| Crystal | Symmetry | Case | Theory | Remark | Result | measured |
|---|---|---|---|---|---|---|
| W2MoS5Se | Cm | - | HSE06+D3(BJ) | - | computed smallest direct gap 2.033 eV; hole mass (harmonic mean over directions) 0.580 m_e | - |
| ScAuOSe | Cmme | - | rev-vdW-DF2 | doubtful: the gap is so narrow that the bands may be crossed or inverted | computed smallest direct gap 0.204 eV | - |
| rubidium tellurite (Rb2TeO3) | P321 | (0001) biaxial strain, ε_∥ = +1.5%, ε_⊥ = 0 | HISS | - | computed smallest direct gap 5.510 eV; energy relative to the unstrained cell 1.974 meV/atom; mean in-plane stress, positive in tension 0.884 GPa | - |
| 8H-silicon carbide | - | (0001) biaxial strain, ε_∥ = +1%, ε_⊥ = 0 | HSE06 hybrid DFT | - | computed smallest direct gap 3.874 eV | unstrained SiC (cubic, F-43m): smallest direct gap 6.0 eV (300 K) |
| MoO3-II | P21/m | -1.5% uniaxial strain along [001] | HSE06 hybrid DFT | - | computed smallest direct gap 4.289 eV | MoO3 (orthorhombic alpha-MoO3, Pnma): smallest direct gap 3.2 eV (nanostructure, diffuse reflectance spectroscopy) |
| gallium(II) selenide (GaSe) | Pnnm | - | r²SCAN50 | - | computed smallest direct gap 4.522 eV | GaSe (phase not stated): smallest direct gap 2.02 eV (single crystal, 298 K) |
| Ba3Lu4O9 (barium lutetium oxide) | R32 | +2% equibiaxial strain in (0001) | HSE06 hybrid DFT | - | computed smallest direct gap 4.546 eV | unstrained Ba3Lu4O9 (R3): band gap 5.64 eV (powder, diffuse reflectance) |
| GaB2N2P | I-4m2 | +1.2% biaxial strain in the (001) plane | HSE06@PBE | - | computed smallest direct gap 1.922 eV | - |
| Ag2ZnGeSeTe3 | Cm | - | LAK | doubtful: the gap is so narrow that the bands may be crossed or inverted | computed smallest direct gap 0.139 eV | - |
| AlYO3 (aluminum yttrium oxide) | R-3 | - | HSE06 hybrid DFT | - | computed smallest direct gap 6.519 eV | - |
| KTlAgTaSe4 | I222 | - | r²SCAN+D3(BJ)-ATM | - | computed smallest direct gap 2.121 eV | - |
| AlVO4 | P2/c | - | DFT-LDA | - | computed smallest direct gap 1.589 eV | - |
| BeCd2ZnS4 | R3m | -1.2% uniaxial strain along [11-20] | HSE06 hybrid DFT | - | computed smallest direct gap 2.549 eV | - |
| ZrOSe | P4/nmm | constrained to the ZrOS lattice | SOGGA11-X | - | computed smallest direct gap 2.657 eV | - |
| Na2SiSeO6 | R3 | +0.75% equibiaxial strain in (11-20) | HSE06 hybrid DFT | - | computed smallest direct gap 5.217 eV; energy relative to the unstrained cell 0.623 meV/atom; mean in-plane stress, positive in tension 1.620 GPa | - |
| zinc(II) selenide (ZnSe) | P3m1 | constrained to the ZnS lattice | RS-DDH | - | computed smallest direct gap 3.096 eV | unstrained ZnSe (sphalerite, F-43m): band gap 2.58 eV (at Γ) |